formula	space group	system	experiment	theory	remark	result
layered Cs₃Sb₂I₉	-	-	volume = 45.73 Å³/atom (diffraction)	SevenNet-l3i5 (machine-learned potential)	-	volume 50.4 Å³ per atom
alpha-GeTe	R3m	-	optical gap = 0.5 eV	DFT-HSE06	-	computed band gap 0.67 eV
tetragonal EuCo₂Si₂	#139	(001)-plane biaxial strain: -2%	unstrained EuCo2Si2 (I4/mmm): a = 3.913, c = 9.825 Å (30 K, synchrotron powder diffraction)	DFT-PBE	-	lattice constant a 3.836 Å; lattice constant c 10.24 Å; density 7.183 g/cm³; mean distance to the nearest neighbour 2.415 Å; shortest distance from Si to its first shell of neighbours 2.259 Å; longest distance from Si to its first shell of neighbours 2.259 Å
hexagonal Sc₂H₃P₃O₉	#176	(0001)-plane biaxial strain: +2.4%	-	DFT (LDA)	-	computed smallest direct gap 4.409 eV
AgReO4	I41/a	-	formation enthalpy = -735.8 kJ/mol, or -1.271 eV/atom (evaluated thermochemical data)	SevenNet-l3i5 (machine-learned potential)	-	formation energy -1.25 eV per atom
2H-SiC	-	(0001)-plane biaxial strain: +1.5%	unstrained SiC (3C, F-43m): smallest direct gap = 6.0 eV (298 K)	HSE06@PBE	-	computed smallest direct gap 4.858 eV
tetragonal CoNiAl₂	#123	(110)-plane biaxial strain: -1.2%	-	EAM (force field)	-	energy relative to the unstrained cell -0.041 meV/atom; mean in-plane stress, positive in tension 0.483 GPa
orthorhombic Nb₂S₅	#59	-	-	DFT-PBEsol	-	density 3.048 g/cm³; mean distance to the nearest neighbour 2.254 Å; lattice constant a 4.565 Å; lattice constant b 14.50 Å; lattice constant c 5.699 Å; mean distance from the S site to its first shell of neighbours 2.381 Å
trigonal ZrSnS₄	#156	-	-	DFT-PBE	doubtful: it includes the strain energy of another functional's geometry	formation energy -1.00 eV per atom
monoclinic SnPtS₄	#10	(001)-plane biaxial strain: -1%	-	PET-OMAD-S+D3(BJ) (machine-learned potential)	-	energy relative to the unstrained cell 1.285 meV/atom; mean in-plane stress, positive in tension -1.119 GPa
orthorhombic ZnGeCSe	#24	(100)-plane biaxial strain: +3%	-	SevenNet-l3i5 (machine-learned potential)	-	volume 18.0 Å³ per atom
Ti	Im-3m	-	-	revPBE	-	density of states within about 0.2 eV of the Fermi level 2.455 states/eV per atom; mean Fermi velocity 2.783 10⁵ m/s; largest spin moment on one atom 0.000 μB